{"compound": "orthorhombic chromium monoboride", "method": "r2SCAN-L", "cell parameter a [angstrom]": 2.919, "length of lattice vector b [angstrom]": 7.814, "lattice constant c [angstrom]": 2.908, "measured": "a = 2.967, b = 7.868, c = 2.931 Å (Guinier-Hägg X-ray diffraction, on the paper's own axes)"}
{"compound": "penroseite (nickel diselenide)", "method": "PBE", "average volume per atom [A^3/atom]": 17.4, "measured": "volume 17.67 Å³/atom (diffraction)"}